Crystal  Space group  System  observed  Functional  Remark  Result
Ag4SiGeTe6  Cm  -  -  SevenNet-0 (machine-learned potential)  -  formation enthalpy -0.11 eV/atom
BiSnPt2  P-6m2  (11-20) facet, film 10.6 angstroms in thickness  -  AM05  doubtful  DOS near E_F (about ±0.2 eV) 0.459 states/eV per atom
RuMoGe  -  film, in (11-20) orientation,, slab thickness of about 8 Å, indexed in the ordered cell, Ru atoms nearest the surface replaced with W  -  HSE06 hybrid DFT  -  DOS near E_F (about ±0.2 eV) 0.445 states/eV per atom
AlYLaMg  F-43m  (110) facet, film 5.3 angstroms in thickness  -  v2-sregTM  -  DOS near E_F (about ±0.2 eV) 1.363 states/eV per atom
SbAsTe3  Pnma  Cl_Te (next to 1 As and 2 Sb), substitution level 1/24  -  r2SCAN+D3(BJ)  doubtful  substitution energy -0.41 eV
In3AsSb2  C2/m  (010) facet, film 8.9 angstroms in thickness  -  DFT (PBEsol)  -  vacuum work function 4.34 eV
Ga2Ba3  C2/c  -  -  DFT (PBEsol)  -  V/N 34.7 Å3/atom
VLaO4  I41/a  (001) facet, film 5.9 angstroms in thickness  bulk VLaO4 (monoclinic monazite, P21/c): band gap 3.5 eV (powder)  HISS  -  theoretical E_gap 5.72 eV
InAu3Pd2  Fddd  neutral V_In, 36-atom supercell, referenced to the pure elements  -  DFT (PBEsol)  -  E_f 2.31 eV
InPd2Ti  P63/mmc  (10-10) facet, film 3.8 angstroms in thickness  -  DFT (PBEsol)  -  vacuum work function 4.58 eV
Ni2Pd2Pt4Fe2CoMn  Pm  -  -  MACE-MPA-0 (machine-learned potential)  -  formation enthalpy -0.10 eV/atom
Ag3CsBr6  P1  neutral V_Ag (6-fold site), 30-atom supercell, referenced to the pure elements  -  DFT (PBEsol)  -  E_f 1.18 eV
Al2FeMn  I-4m2  -  -  r2SCAN meta-GGA  -  DOS near E_F (about ±0.4 eV) 0.493 states/eV per atom; electron spin polarization in an energy window around E_F -56.66 %; maximum site-projected spin moment 3.179 Bohr magnetons
In3AgAuPdY3  P3  -  -  r2SCAN+D3(BJ)  -  DOS near E_F (about ±0.4 eV) 0.412 states/eV per atom
inverse perovskite Ba3PbO  Pm-3m  -  -  SevenNet-0 (machine-learned potential)  -  isotropic aggregate V_P 3.259 km/s; v_t (polycrystal) 1.605 km/s; Debye temperature (elastic) 165.2 K
CdCuCsSe2  Cmme  -  -  DFT (PBEsol)  -  bulk modulus B 20 GPa
Nb2Sr3O8  R-3m  -  -  HSEsol  -  theoretical E_gap 5.73 eV
NiSeO3  Pnma  neutral Se vacancy, 40-atom cell  -  r2SCAN meta-GGA  not the ground state  net spin magnetization integrated over the cell 20 Bohr magnetons; maximum site-projected spin moment 1.815 Bohr magnetons
PtFeSc2  Fm-3m  neutral V_Fe, 32-atom supercell, referenced to the pure elements  -  DFT (PBEsol)  -  E_f 0.10 eV
TiCuGe  Pnma  (010) facet, film 3.8 angstroms in thickness  -  r2SCAN meta-GGA  -  vacuum work function 4.25 eV
CuSbSe  Pmn21  -  -  DFT (PBEsol)  -  formation enthalpy -0.11 eV/atom
CaMgP2Te5Se  P1  -  -  HSE06+D3  -  average Te nearest-neighbor distance 2.436 angstrom
Be2HgZn3S6  C2  (100) surface, 11.1 Å film  -  DFT (PBEsol)  -  theoretical E_gap 2.21 eV
Al2AuMg8  Immm  (001) facet, film 7.1 angstroms in thickness  -  DFT (PBEsol)  doubtful  DOS near E_F (about ±0.2 eV) 0.581 states/eV per atom
Cr3W2ZrN6  P312  -  -  HSE06 hybrid DFT  doubtful  maximum site-projected spin moment 2.599 Bohr magnetons
AlIrF6  R-3  -  -  HSE06 hybrid DFT  -  cell parameter a 4.992 angstrom; c lattice constant 13.13 angstrom
Ga2Ni4La3  C2/m  Al_Ga, substitution level 1/6  -  r2SCAN meta-GGA  -  DOS near E_F (about ±0.4 eV) 0.751 states/eV per atom
Al3GaIn3N7  Cm  neutral N_i, simulation box of 42 atoms  -  DFT (PBEsol)  -  net spin magnetization integrated over the cell 1 Bohr magnetons; maximum site-projected spin moment 0.228 Bohr magnetons
LaYRuPd  F-43m  -  -  r2SCAN meta-GGA  -  formation enthalpy -0.51 eV/atom
ZnFrAs  P-6m2  (11-20) facet, film 6.4 angstroms in thickness  -  r2SCAN meta-GGA  -  electron affinity 2.25 eV
NbB4  C2/m  -  -  rSCAN  -  theoretical E_gap 0.00 eV
InVHf2  P4/mmm  Ti_V, substitution level 1/8  -  DFT (PBEsol)  -  DOS near E_F (about ±0.4 eV) 1.131 states/eV per atom